| compound | space group | case | functional | remark | result | measured |
|---|---|---|---|---|---|---|
| Cs2AgSbCl6 | P4/mmm | at 6 GPa | PBE | - | cell volume per atom 27 Å³ per atom | Cs2AgSbCl6 (Fm-3m) at ambient pressure: volume = 30.32 Å³/atom (213 K, diffraction) |
| hexagonal tungsten molybdenum sulfide WMoS4 | P-6m2 | - | r²SCAN | - | average electron effective mass 0.55 m_0 | - |
| tetragonal cadmium mercury selenide CdHgSe2 | P-4m2 | - | LDA | - | cell volume per atom 28 Å³ per atom | - |
| rhombohedral titanium carbide Ti8C5 | R-3m | (0001)-plane biaxial strain: +3% | PBEsol | - | DOS within ~0.4 eV of EF 0.512 states/eV per atom; strain-induced change in total energy 26.87 meV/atom; direction-averaged in-plane stress σip (positive for tension) 11.39 GPa | - |
| rhombohedral HfMoCSi | R3m | - | PET-OMat-S (machine-learned potential) | - | bulk modulus 178 GPa | - |
| FePSe3 | R-3 | at 1.5 GPa | LDA | doubtful | DOS within ~0.2 eV of EF 0.609 states/eV per atom | - |
| In2AlPAs2 | Cm | at 2 GPa | PBE | - | cell volume per atom 26 Å³ per atom | - |
| tetragonal SnGeSi6 | P-42m | ε_[110] = +1.5%, uniaxial | PET-OMat-S (machine-learned potential) | - | cell volume per atom 23 Å³ per atom | - |
| SnSiO4 | I41md | +2.4% biaxial strain in the (001) plane, other dimensions held | r2SCAN+rVV10 | - | reciprocal of the direction-averaged inverse hole effective mass 1.517 m_0 | - |
| trigonal Cd2Mg6S5Se3 | P3m1 | (0001)-plane biaxial strain: +1.5% | PBEsol | - | average electron effective mass 0.20 m_0 | - |
| monoclinic lithium gold cobalt oxide LiAuCo2O4 | C2/m | - | PBEsol | - | ⟨dNN⟩ (Au site, 6-fold coordination) 2.562 Å | - |
| monoclinic strontium magnesium cobalt fluoride Sr2Mg2CoF10 | C2/m | - | PBE+U | - | unit-cell edge length a 18.25 Å; unit cell dimension b 5.925 Å; c-axis lattice parameter 7.640 Å; conventional unit-cell parameter β 110.2 degrees | - |
| cubic CsO4Cl | - | ε_[110] = +0.5%, uniaxial | PBE+D3(BJ) | doubtful | reciprocal of the direction-averaged inverse hole effective mass 4.228 m_0 | - |
| rhombohedral Si2GeSn | R3m | - | PET-OMat-S (machine-learned potential) | - | cell volume per atom 25 Å³ per atom | - |
| orthorhombic yttrium gallium oxide Y3GaO6 | Cmc21 | ε_[001] = +0.5%, uniaxial | PBEsol | - | unit-cell edge length a 8.780 Å; unit cell dimension b 11.01 Å; c-axis lattice parameter 5.407 Å; volumetric mass density 5.495 g/cm3; mean nearest-neighbour distance 2.031 Å; shortest bond length from Ga to its first coordination sphere 1.841 Å | Y3GaO6 (Cmc21): a = 8.843, b = 11.098, c = 5.398 Å (powder, 295 K, X-ray diffraction, on the paper's own axes) |
| monoclinic scandium yttrium tantalum oxide ScYTa2O8 | C2 | - | PBEsol | - | transverse wave speed cT in a polycrystalline solid 3.067 km/s; elastic Debye temperature θD 453.1 K | - |